formula	space group	system	measured	method	remark	result
Nb5Mn	P4/mmm	(101) surface, 9.1 Å film	-	DFT-HSE06	-	work function 3.50 eV
orthorhombic Al2 Se3	Cmc21, orthorhombic	-	-	rVV10	-	hole mass (harmonic mean over directions) 0.516 m_e; shear modulus (Hill average) 18.44 GPa; Young's modulus (Hill average) 47.59 GPa; Poisson's ratio (Hill average) 0.290
Ga3AlNAs3	Pmm2	-	-	DFT-r2SCAN	-	density of states within about 0.4 eV of the Fermi level 0.026 states/eV per atom
Ti2V2CrC5	R3m	neutral C vacancy (next to 3 Cr and 3 V), 40-atom cell	-	DFT-PBEsol	-	largest spin moment on one atom 0.982 μB
orthorhombic As4 In5 P1	Imm2, orthorhombic	(010) facet, 10.7 Å film	-	evGW0@r²SCAN	-	calculated smallest direct gap 1.711 eV
tetragonal Ge1 N8 Zr5	I-4, tetragonal	-	-	DFT-PBEsol	-	highest zone-centre vibration of the computed cell 683.1 cm⁻¹
tetragonal Be1 Ca2 N2	I4/mmm, tetragonal	C_N, 1 in 10	-	optB88-vdW+SOC	doubtful: the moment doesn't fit the electron count, so bands are partly filled on this k-mesh	net spin moment of the cell 0.883 μB; largest spin moment on one atom 0.238 μB; largest orbital moment on one atom, in size 0.001 μB
tetragonal Co3 Fe4 Ni9	P-4m2, tetragonal	-	-	DFT-PBEsol	-	bulk modulus 228 GPa
tetragonal Al1 Ni2 Ti2	P4/mbm, tetragonal	(100) facet, 10.1 Å film	-	HSE12s	-	density of states within about 0.2 eV of the Fermi level 0.665 states/eV per atom
O3 Sn2	-	Sb_Sn (6-fold site) in a sheet, 1 in 12	-	WC	-	net spin moment of the cell 0.999 μB; largest spin moment on one atom 0.190 μB
rhombohedral Ba1 Pt3	R-3m, rhombohedral	(11-20) facet, 9.1 Å film	-	DFT-r2SCAN	-	mean distance to the nearest neighbour 2.712 Å; distance between the film's outermost nuclei 6.768 Å; shortest distance between two atoms 2.607 Å
rhombohedral F6 Pd1 Sr1	R-3, rhombohedral	neutral V_Pd, 32-atom cell	-	r²SCAN+rVV10	-	calculated widest gap near the Fermi level 1.523 eV; calculated gap between filled and empty levels 1.117 eV
hexagonal Ge1 Ir2 Mg4 Si1	P-6m2, hexagonal	(11-20) facet, 10.5 Å film	-	DFT-HSE06	-	calculated band gap 0.00 eV
CaCu5-type LaNi5	P6/mmm	-	a = 5.017, c = 3.986 Å (polycrystal)	DFT-PBEsol	-	lattice constant a 4.913 Å; lattice constant c 3.921 Å
tetragonal Ca2 P1 Sb2 Sc2	I4/mmm, tetragonal	(100) facet, 4.8 Å film	-	DFT-HSE06	-	work function 2.86 eV
trigonal Ag1 Al2 Au2 Mg1	P-3m1, trigonal	-	-	DFT-r2SCAN	-	volume 16.7 Å³ per atom
orthorhombic As4 La1 Y3	Cmmm, orthorhombic	neutral La_Y (site 1 of 2), 32-atom cell, from the pure elements	-	DFT-r2SCAN	-	formation energy 0.32 eV
trigonal Mn1 Ni1 Se2	P-3m1, trigonal	(10-10) facet, 12.6 Å film	-	DFT-HSE06	doubtful	largest spin moment on one atom 4.434 μB
tetragonal Au1 F4 Sr1	I4/mcm, tetragonal	neutral Au_Sr, 24-atom cell, from the pure elements	-	r²SCAN+SOC	doubtful: it includes the strain energy of another functional's geometry	formation energy 9.98 eV
trigonal Bi1 Cl6 Cs1 Mn1	P312, trigonal	-	-	DFT-HSE06	-	net magnetic moment 0.56 μB per atom
orthorhombic Cu4 Ge1 Si1	Imma, orthorhombic	-	-	SCAN+rVV10	doubtful: it includes the strain energy of another functional's geometry	energy of mixing from Cu2Ge and Cu2Si in the P4/nmm structure 5.763 meV/atom
tetragonal Mo1 Sb1 Ti2	P4/mmm, tetragonal	(110) facet, 12.0 Å film	-	HISS	doubtful: it includes the strain energy of another functional's geometry	surface energy 1.58 J/m²
cubic As4 Ga3 In1	Pm-3m, cubic	-	-	DFT-r2SCAN	-	density of states within about 0.4 eV of the Fermi level 0.474 states/eV per atom
tetragonal Co1 Pt2	I4/mmm, tetragonal	(100) facet, 6.7 Å film	-	vdW-DF-cx	-	calculated band gap 0.00 eV
hexagonal Ba2 Br3 I3 Pb1	P-62m, hexagonal	-	-	DFT-PBEsol	doubtful: the cell and its end members may not have kept one structure	energy of mixing from BaBrI and PbBrI in the P-62m structure 10.04 meV/atom
trigonal Ag1 Au1 In2 Ni1	P3m1, trigonal	(11-20) facet, 8.8 Å film	-	HISS	doubtful	density of states within about 0.2 eV of the Fermi level 0.363 states/eV per atom
Zr2PdAl3	P63/mmc	-	-	PET-OMat-S (machine-learned potential)	-	bulk modulus 119 GPa
tetragonal Mo14 Nb1 W1	P4/mmm, tetragonal	neutral V_Mo (site 5 of 5), 32-atom cell, from the pure elements	-	r²SCAN+rVV10	doubtful: it includes the strain energy of another functional's geometry	formation energy 3.46 eV
α-Cr	-	(311) facet, 6.4 Å film	bulk Cr (Im-3m): band gap 0 eV (a metal, no gap)	DFT-HSE06	-	calculated band gap 0.00 eV
orthorhombic O8 Ti3 V1	Immm, orthorhombic	-	-	DFT-PBEsol	-	density of states within about 0.4 eV of the Fermi level 0.307 states/eV per atom; spin polarisation near the Fermi level 79.06 %; largest spin moment on one atom 0.715 μB
Yb3Ag2HgGe3	Amm2	-	-	MACE-MPA-0 (machine-learned potential)	-	formation energy -0.52 eV per atom
ZrTaNb4N6	P3m1	neutral Nb vacancy (site 2 of 4), 48-atom cell	-	DFT-PBEsol	-	density of states within about 0.4 eV of the Fermi level 0.290 states/eV per atom